Computed values

GGA-PBE gives D022 NbAl₃ (at 10 GPa) a volume of 15 Å³/atom.

r²SCAN gives rock-salt TiN a phonon-limited resistivity at 300 K of 17 μΩ cm. Measurements on it find a resistivity of 25 μΩ cm (bulk).

PBEsol on HSE06 bands + spin-orbit coupling predicts that rhombohedral Al₄C₃ (biaxial ε_∥ = +0.5%, (0001) plane) has an electron mobility at 300 K (mean over directions) of 212.2 cm²/(V s), an electron mobility at 300 K (in the strained plane, on average) of 272.6 cm²/(V s), an electron mobility at 300 K (normal to the strained plane) of 91.37 cm²/(V s), a hole mobility at 300 K (mean over directions) of 22.14 cm²/(V s), a hole mobility at 300 K (in the strained plane, on average) of 27.50 cm²/(V s) and a hole mobility at 300 K (normal to the strained plane) of 11.40 cm²/(V s).

HSE06@PBE gives K₄HgP₂ [R3̄m, #166] a calculated band gap of 1.7 eV.

GGA-PBEsol gives hcp Lu a resistivity from phonons at 300 K (in the basal plane) of 53.07 μΩ cm, a resistivity from phonons at 300 K (along c) of 24.56 μΩ cm, an electron-phonon coupling constant λ of 0.572 and an electrons' mean free path at 300 K of 2.703 nm. Experimentally, it has a resistivity of 76.6 μΩ cm (in the basal plane, 295 K, handbook value), a resistivity of 34.7 μΩ cm (single crystal, along c, 298 K) and an electron–phonon coupling constant of 0.31.

GGA-PBEsol gives In₂AlAsSb₂ [I4̄m2, #119] (remark: doubtful: the gap is so narrow that the bands may be crossed or inverted) a calculated band gap of 0.0 eV.

PW91 gives Ru2Pt [P-3m1] a density of states within about 0.2 eV of the Fermi level of 1.101 states/eV per atom and a mean Fermi velocity of 4.947 10⁵ m/s.

PET-OMat-S (machine-learned potential) predicts that CsCl-type MgAu (under uniaxial strain of -2.4% in the [001] direction) (remark: without LO-TO splitting) has a top optical phonon of 192 cm-1.

PET-OMAD-S (machine-learned potential) gives β-cristobalite SiO₂ [I4̄2d, #122] an elastic Debye temperature of 479.2 K. When SiO2 (amorphous) is measured, the Debye temperature is 495 K (from elastic constants).

GGA-PBEsol predicts that L10 AuCu [P4/mmm, #123] (+1.5% (001) biaxial strain, out-of-plane dimension fixed) (remark: without LO-TO splitting) has a top optical phonon of 189 cm-1.

MS2 gives Mg₂AgRh [Fm3̄m, #225] a volume of 16 Å³/atom.

GGA-PBEsol predicts that Ga2AlSb3 [I-4m2] has a mean electron mass of 0.03 m_e.

GGA-PBE predicts that antifluorite Li₂Se [Fm3̄m, #225] (under uniaxial strain of +2% in the [111] direction) has a volume of 18 Å³/atom. When unstrained Li2Se (Fm-3m) is measured, the volume is 18.05 Å³/atom (diffraction).

GGA-PBEsol gives wurtzite ZnSe an elastic constant C33 of 124.4 GPa, an elastic constant C44 of 23.31 GPa, a Poisson's ratio (Hill average) of 0.313, a longitudinal speed of sound in a polycrystal of 4.373 km/s, a transverse speed of sound in a polycrystal of 2.283 km/s and an elastic Debye temperature of 270.0 K. Experiment gives ZnSe (F-43m) a Poisson's ratio of 0.28 (polycrystal, CVD), a longitudinal speed of sound of 4.37 km/s, a transverse speed of sound of 2.46 km/s and a Debye temperature of 276 K.

HSE06@PBE gives HgF₂ [Fm3̄m, #225] a calculated band gap of 3.0 eV.

GGA-PBEsol predicts that ZrScN₂ [P4/mmm, #123] (1:1 superlattice) has a resistivity from phonons at 300 K (in the basal plane) of 9.976 μΩ cm, a resistivity from phonons at 300 K (along c) of 9.660 μΩ cm, an electron-phonon coupling constant λ of 0.394 and an electrons' mean free path at 300 K of 11.27 nm.

r²SCAN predicts that PdTe2 [P-3m1] (at 1 GPa) has a volume of 25 Å³/atom. Experiment gives PdTe2 (P-3m1) at ambient pressure a volume of 23.90 Å³/atom (113 K, diffraction).

PET-OMAD-S (machine-learned potential) predicts that marcasite-type RuAs2 [Pnnm] has a volume of 17 Å³/atom. Experimentally, it has a volume of 16.61 Å³/atom (diffraction).

r²SCAN predicts that MoTi₂N₃ [I4/mmm, #139] has a lowest optical phonon at the zone centre (negative if imaginary) of 51.39 cm⁻¹.

r²SCAN predicts that B2 TiRu [Pm3̄m, #221] has a volume of 14 Å³/atom. When TiRu (Pm-3m) is measured, the volume is 14.47 Å³/atom (diffraction).

LAK predicts that PbBe₂P₂ [P3̄m1, #164] has a density of states within about 0.2 eV of the Fermi level of 0.118 states/eV per atom.

GGA-PBE predicts that scheelite SrWO₄ [I4₁/a, #88] has a hole mass (harmonic mean over directions) of 2.725 m_e.

GW (G0W0@PBE) predicts that GaBP₂ [P3m1, #156] (+3% (0001) biaxial strain, out-of-plane dimension fixed) has a calculated band gap of 1.3 eV.

PW91 gives face-centered cubic Pt (under uniaxial strain of -0.8% in the [110] direction) a density of states within about 0.2 eV of the Fermi level of 1.903 states/eV per atom, a mean Fermi velocity of 4.023 10⁵ m/s, an energy relative to the unstrained cell of 0.443 meV/atom and a uniaxial stress, positive in tension of -1.396 GPa.

GGA-PBEsol gives zinc-blende CdS (remark: without LO-TO splitting) a top optical phonon of 235 cm-1. Experiment gives CdS (F-43m) a highest zone-centre phonon of 246 cm⁻¹ (film, 4.1 nm, 100 K, in situ resonant Raman).

GGA-PBE predicts that Y2MgB6 [R-3m] has an energy of formation of -0.4 eV/atom.

GGA-PBE gives B2 MgLa (under uniaxial strain of -2% in the [001] direction) a calculated band gap of 0.0 eV. Experiment gives unstrained MgLa (Pm-3m) a band gap of 0 eV (a metal, no gap).

GGA-PBEsol gives VMoC [I4̄m2, #119] a resistivity times mean free path, ρλ (along c) of 32.01 10⁻¹⁶ Ω m², a Poisson's ratio (Hill average) of 0.260, a longitudinal speed of sound in a polycrystal of 7.330 km/s, a transverse speed of sound in a polycrystal of 4.177 km/s and an elastic Debye temperature of 610.6 K.

GGA-PBE predicts that NbC [Cmcm, #63] has a density of states within about 0.2 eV of the Fermi level of 0.363 states/eV per atom and a mean Fermi velocity of 5.527 10⁵ m/s.

RPBE predicts that ordered Ge₀.₂₅Si₀.₇₅ [Fmm2, #42] (under uniaxial strain of +2% in the [100] direction) has a volume of 23 Å³/atom.

r²SCAN predicts that Nb2CP [P63/mmc] has an energy of formation of -0.9 eV/atom.

GGA-PBEsol predicts that NbVSi [P3m1, #156] has a resistivity times mean free path, ρλ (along c) of 11.13 10⁻¹⁶ Ω m².